Computed values

With PET-OMat-S (machine-learned potential), we obtain for zinc-blende AgBr a volume of 31.4 Å³/atom. Measurements on AgBr (Fm-3m) find a volume of 24.07 Å³/atom (diffraction).